Li₄AuCuSb₂ [R3m, #160], +2% biaxial strain parallel to (0001)
functional: PBEsol
strain energy Es: 5.737 meV atom⁻¹
average in-plane stress (σxx + σyy)/2 (tensile > 0): 2.722 GPa

ReWSe4 [P-6m2]
functional: PBE+D3(BJ)
volume per atom: 20 A^3/atom

TaWC₂ [Imm2, #44]
functional: PBE
electronic density of states near the Fermi level (within about 0.2 eV): 0.569 states/eV per atom
avg. Fermi velocity vF: 3.349 10⁵ m/s

cubic lead titanate [Pm3̄m, #221]
functional: AM05
volume per atom: 12 A^3/atom
experiment: PbTiO3 (P4mm): volume = 12.63 Å³/atom (diffraction)

SrPbTi₂O₆ [Pmm2, #25], +0.8% biaxial strain parallel to (100)
functional: PBEsol
first-shell Pb bond distance (max.): 2.558 Å
(100) out-of-plane strain: -0.520 %

HfSiO4 [I41/amd], +4.5% shear strain between [110] and [001]
functional: PBEsol
ε(0): 12
experiment: unstrained HfSiO4 (I41/amd): static permittivity = 9.71 (powder, LCR meter at 1 MHz)

ZrTaSi₂ [P4/mmm, #123]
functional: PET-OMat-S (machine-learned potential)
volume per atom: 18 A^3/atom

Sr5Bi3 [P63/mcm], +0.75% uniaxial strain along [1-100]
functional: PBEsol
electronic density of states near the Fermi level (within about 0.4 eV): 0.329 states/eV per atom
strain energy Es: 0.403 meV atom⁻¹
uniaxial stress (tension positive): 0.482 GPa

TiNiSi2 [P4/mmm], -2% biaxial strain in the (001) plane
functional: PBEsol
(001) out-of-plane strain: 1.693 %

SrAl2HfO6 [R32], at 8 GPa
functional: r2SCAN
lattice constant a: 5.194 Å
length of lattice vector c: 12.56 Å
volumetric mass density: 7.066 g cm⁻³
mean distance to the closest neighbouring atom: 1.931 Å
d_min(Al–first shell): 1.831 Å
first-shell Al bond distance (max.): 1.927 Å

hcp Li [P63/mmc]
functional: PBEsol
volumetric mass density: 0.570 g cm⁻³
mean distance to the closest neighbouring atom: 3.057 Å
lattice constant a: 3.060 Å
length of lattice vector c: 4.990 Å
minimum distance from Li to any other atom: 3.057 Å
experiment: density = 0.544 g/cm³ (hcp, 78 K, X-ray diffraction), a = 3.1 Å (A3, formed by spontaneous transformation at -195 C)

yttrium niobate [P4̄m2, #115]
functional: HSE06@PBE
calculated energy gap: 3.8 eV
experiment: YNbO4 (C2/c): band gap = 4.1 eV (powder, absorption edge and luminescence excitation)